Computed values

Compound  Symmetry  System  experimental value  Functional  Formation energy [eV/atom]
LiCoGeO4  #91  -  -  r²SCAN+U  -1.8
Cr3ReO6F2  #65  -  -  r2SCAN meta-GGA  -2.3
Na2Tl4SCl4  #128  -  -  r²SCAN+rVV10  -1.2
MnCoP  #216  -  -  DFT (PBE)  -0.3
EuMn2As2  #164  -  -  r2SCAN meta-GGA  -0.9
barium orthotellurate  #225  -  -  r2SCAN meta-GGA  -2.4
thallium hexafluoroantimonate  #148  -  -  r2SCAN meta-GGA  -2.5
Sr2CoWO6  P-1  -  -  r²SCAN+U  -2.6
cesium fluoride  #140  spin-paired calculation  CsF (Fm-3m): formation enthalpy = -553.4 kJ/mol (298.15 K, evaluated thermochemical data)  r2SCAN meta-GGA  -2.8
SrAuAs  #194  -  -  r²SCAN+rVV10  -1.1
CsVOF3  #90  -  -  r²SCAN+rVV10  -3.1
BaAg2GeS4  #121  -  -  r²SCAN+rVV10  -0.9